Compound & Symmetry & Case & Functional & Remark & Electron work function [eV] & measured \\
\hline
PtFe$_{3}$ & - & (111) slab, about 8 Å thick, with palladium in place of the outermost platinum & GGA-PBEsol & - & 4.89 & - \\
SrSnP & - & (100) film, about 9 Å thick (on the ordered crystal's own axes), with Bi for the outermost Sn & GGA-PBEsol & - & 3.69 & - \\
PtNiTe2 & P-3m1 & (10-10) surface, 7.2 Å film & optB88-vdW & - & 4.64 & - \\
Si$_{3}$C$_{2}$Ge(100) slab & I$\bar{4}$m2, tetragonal & t$_{film}$ = 9.7 Å & GGA-PBEsol & - & 4.50 & - \\
FeB-type YNi(010) slab & - & t$_{film}$ = 6.1 Å & GGA-PBEsol & - & 3.54 & - \\
LaB$_{5}$P(110) slab & P4mm, tetragonal & t$_{film}$ = 11.9 Å & revPBE & doubtful: the cells may differ in a second way, such as a distortion that only some of them made, so their differences needn't come from the stated change & 3.74 & - \\
NbP(110) slab & I4$_{1}$md, tetragonal & t$_{film}$ = 7.0 Å & GGA-PBEsol & - & 4.00 & - \\
Nb$_{2}$WMo$_{2}$(10$\bar{1}$1) slab & R$\bar{3}$m, rhombohedral & t$_{film}$ = 11.3 Å & GGA-PBEsol & - & 3.48 & - \\
W$_{6}$Mo(11$\bar{2}$0) slab & R$\bar{3}$, rhombohedral & t$_{film}$ = 11.9 Å & PW91 & - & 4.02 & - \\
NbWSi$_{4}$(100) slab & C2/m, monoclinic & t$_{film}$ = 12.1 Å & rSCAN & - & 4.40 & - \\
ZrTi$_{2}$N$_{3}$(001) slab & Immm, orthorhombic & t$_{film}$ = 13.8 Å & DFT-LDA & - & 3.68 & - \\
ZrGa3 & - & (100) film, about 10 Å thick & r²SCAN & - & 4.27 & - \\
Hf$_{2}$TiN$_{3}$(010) slab & Immm, orthorhombic & t$_{film}$ = 6.7 Å & r2SCAN+rVV10 & - & 2.35 & - \\
Ca$_{2}$N(11$\bar{2}$0) slab & R$\bar{3}$m, rhombohedral & t$_{film}$ = 5.4 Å & r²SCAN & - & 2.38 & Ca2N (R-3m): work function = 3.5 eV (photoemission) \\
PdNiGe$_{2}$ & - & (100) slab, around 9 Å in thickness, indices relative to the ordered structure's axes, outermost Ni exchanged for Ir & GGA-PBEsol & - & 4.82 & - \\
L10 PdAu & P4/mmm & (110) surface, 6.0 Å film & r²SCAN & - & 5.34 & - \\